{"compound": "RhCo3Ni2Pt6", "space_group": "I4/mmm, no. 139", "method": "DFT (r2SCAN)", "density of states within about 0.4 eV of the Fermi level [states/eV per atom]": 0.876, "spin polarisation near the Fermi level [%]": -44.91, "largest spin moment on one atom [μB]": 2.251}
{"compound": "Al5InN2As4", "space_group": "P3m1, no. 156", "method": "DFT (PBEsol)", "density of states within about 0.4 eV of the Fermi level [states/eV per atom]": 0.113}
{"compound": "BaTiH4", "space_group": "R-3m, no. 166", "method": "hybrid DFT (HSE06)", "elastic constant C33 [GPa]": 170.5, "elastic constant C44 [GPa]": 47.79, "Poisson's ratio (Hill average)": 0.268, "longitudinal speed of sound in a polycrystal [km/s]": 4.827, "transverse speed of sound in a polycrystal [km/s]": 2.718, "elastic Debye temperature [K]": 397.3}
{"compound": "Ca6Sc2O", "space_group": "Fm-3m, no. 225", "method": "hybrid DFT (HSE06)", "energy of formation [eV per atom]": -0.38}
{"compound": "CaScCu2Ge2", "space_group": "P-3m1, no. 164", "method": "DFT (PBEsol)", "energy of formation [eV per atom]": -0.60}
{"compound": "V6GaFe", "space_group": "Pm-3, no. 200", "method": "DFT (r2SCAN)", "calculated band gap [eV]": 0.00}
{"compound": "Ag3AsO4", "space_group": "P-43n", "system": "at 8 GPa", "method": "hybrid DFT (HSE06)", "remark": "doubtful", "calculated smallest direct gap [eV]": 1.257, "observed": "Ag3AsO4 (P-43n) at ambient pressure: band gap = 1.6 eV (powder)"}
{"compound": "Hf2B3C", "space_group": "Imm2, no. 44", "system": "-1% uniaxial strain along [010]", "method": "PET-OMat-S (machine-learned potential)", "volume [Å³ per atom]": 9.6}
{"compound": "CuZrP2", "space_group": "P4/nmm", "system": "at 6 GPa", "method": "DFT-LDA", "density of states within about 0.2 eV of the Fermi level [states/eV per atom]": 0.321}
{"compound": "NiSi", "space_group": "C2", "method": "AM05", "density of states within about 0.4 eV of the Fermi level [states/eV per atom]": 0.405}
{"compound": "ScGaAlN3", "space_group": "P3m1, no. 156", "system": "+3.6% shear strain between [0001] and [11-20]", "method": "DFT (PBEsol)", "energy relative to the unstrained cell [meV/atom]": 4.620, "shear stress [GPa]": 4.237}
{"compound": "hexagonal barium fluoride", "system": "at 8 GPa", "method": "TPSSh", "onset of strong absorption (10 per μm) [eV]": 8.494, "reflectance at 589 nm [%]": 6.012, "refractive index at 589 nm": 1.650, "extinction coefficient at 589 nm": 0.000, "refractive index at 193 nm": 1.787, "extinction coefficient at 193 nm": 0.000, "observed": "BaF2 (Fm-3m) at ambient pressure: refractive index = 1.458 (at 4000 nm)"}
{"compound": "C15 ZrMo2", "space_group": "Fd-3m, no. 227", "method": "MACE-MPA-0 (machine-learned potential)", "volume [Å³ per atom]": 18.3, "observed": "volume = 18.36 Å³/atom (diffraction)"}
{"compound": "calcium carbide", "space_group": "I4/mmm, no. 139", "system": "+4.5% biaxial strain in the (001) plane", "method": "AM05", "mean electron mass [electron masses]": 0.46}
{"compound": "Fe6AlGaSi4", "space_group": "P6/mmm, no. 191", "method": "rVV10", "energy of formation [eV per atom]": -0.26}
{"compound": "Mo2NbPtSe8", "space_group": "P2/m", "system": "at 2 GPa", "method": "rev-vdW-DF2", "calculated band gap [eV]": 0.00}
{"compound": "tetragonal PbTiO3", "space_group": "P4mm", "system": "+2.25% shear strain between [110] and [001]", "method": "HISS", "calculated band gap [eV]": 3.81}
{"compound": "Cu5Al4", "space_group": "I4/mmm", "method": "EAM (force field)", "bulk modulus [GPa]": 168}
{"compound": "ScBiTe3", "space_group": "P-1, no. 2", "method": "SevenNet-l3i5 (machine-learned potential)", "volume [Å³ per atom]": 34.8}
{"compound": "ZrNi2Hg3", "space_group": "P6/mmm, no. 191", "method": "vdW-DF2", "density of states within about 0.2 eV of the Fermi level [states/eV per atom]": 0.869}
{"compound": "Be2ZnHg5S8", "space_group": "C2, no. 5", "method": "DD-r2SCANH", "calculated band gap [eV]": 1.71}
{"compound": "Ba2CePuO6", "space_group": "Fm-3m, no. 225", "method": "AM05+U", "calculated band gap [eV]": 1.69}
{"compound": "C4H4As8", "space_group": "P21/c", "system": "at 6 GPa", "method": "HSE12", "remark": "doubtful: the k-points may have missed a band edge, or a crossing of bands", "calculated smallest direct gap [eV]": 0.199}
{"compound": "CsKMoOF5", "space_group": "Imm2, no. 44", "system": "-1% biaxial strain in the (010) plane", "method": "DFT (r2SCAN)", "largest spin moment on one atom [μB]": 0.896, "energy relative to the unstrained cell [meV/atom]": 0.602, "mean in-plane stress, positive in tension [GPa]": -0.215}
{"compound": "anatase-type zirconia", "method": "mBJ", "calculated smallest direct gap [eV]": 5.122, "observed": "ZrO2 (monoclinic, P21/c): smallest direct gap = 5.3 eV (electron energy loss spectroscopy)"}
{"compound": "Pt2Ni3CoAl6", "space_group": "Amm2, no. 38", "method": "DFT-LDA", "net moment [μB per atom]": 0.00}
{"compound": "Ca2ZnSO6", "space_group": "R-3, no. 148", "method": "DFT (r2SCAN)", "energy of formation [eV per atom]": -2.10}
{"compound": "NbWC2", "space_group": "Pmm2", "system": "+3% uniaxial strain along [100]", "method": "PET-OMAD-S (machine-learned potential)", "volume [Å³ per atom]": 11.0}
{"compound": "AlGaN2", "space_group": "P3m1", "method": "GW (G0W0@PBE)", "calculated smallest direct gap [eV]": 4.307}
{"compound": "NaLu2NbO6", "space_group": "R3, no. 146", "system": "R3 order with 12% unlike pairs", "method": "DFT (r2SCAN)", "volume [Å³ per atom]": 13.6}
{"compound": "ZrAs2O6F2", "space_group": "P-3m1, no. 164", "method": "HSE06+D3", "remark": "doubtful: it relaxed to a cell whose proportions differ from the given one's by over 8%", "volume [Å³ per atom]": 15.5}
{"compound": "Cu2Sb-type manganese aluminum germanide", "system": "+1% uniaxial strain along [100]", "method": "rev-vdW-DF2+SOC", "net moment [μB per atom]": 0.58, "observed": "MnAlGe (P4/nmm): net moment = 0.567 μB/atom (extrapolated to 0 K, by magnetisation measurements, on a single crystal)"}